Computed values

Crystal	Symmetry	Method	Bulk elastic modulus [GPa]	lab value
InGa2AlSb3As	Cm, #8	SevenNet-l3i5 (machine-learned potential)	42	-
AgTaS3	Pnma, #62	GGA-PBEsol	37	-
Hf2TiC3	Immm, #71	SevenNet-0 (machine-learned potential)	254	-
Ta2NbC3	P-3m1, #164	GGA-PBE	316	-
Sn3PbS4	Pm-3m, #221	r2SCAN meta-GGA	59	-
MgSnZn8O10	P-4, #81	SevenNet-l3i5 (machine-learned potential)	116	-
PbCdTe2	R3m, #160	PET-OMat-S+D3(BJ) (machine-learned potential)	17	-
Na4PdPtAs4	C2/m, #12	PET-OMat-S (machine-learned potential)	29	-
Li2Ga2AlSn	Cm, #8	PET-OMat-S (machine-learned potential)	43	-
TiSiC2	P63mc	MACE-MPA-0 (machine-learned potential)	167	-
Ga2AlInAs2BiSb	Pm	GGA-PBEsol	54	-
diindium pentatelluride (In2Te5)	I4/m, #87	PET-OMat-S (machine-learned potential)	15	-
Co2NiSn2S2	C2/m	PET-OMat-S (machine-learned potential)	92	-
Sn3PbSe2Te2	I4/mmm, #139	SevenNet-l3i5 (machine-learned potential)	40	-
Ni3Al5	P4/mmm	MACE-MPA-0 (machine-learned potential)	128	-
MgZnSnGeO6	R3	GGA-PBEsol	166	-
Co3Ag3Sn2	Pmm2, #25	PET-OMat-S (machine-learned potential)	85	-
rock-salt scandium nitride	Fm-3m, #225	GGA-PBE	199	bulk modulus 221 GPa (powder, synchrotron XRD in a diamond anvil cell to 53.9 GPa)
SnSi5GeC5	Pm	PET-MAD-S 1.6 (machine-learned potential)	168	-
Sc2ZnSnO6	R3	SevenNet-0 (machine-learned potential)	155	-
Ge3SnSi2N8	P1, #1	PET-MAD-S 1.6 (machine-learned potential)	216	-
HfZrN2I2	R3m, #160	PBE+D3(BJ)	54	-
HfSc3N4	Pm-3m, #221	GGA-PBE	219	-
Ba2ZrRuO6	P4/mmm, #123	MACE-MPA-0 (machine-learned potential)	156	-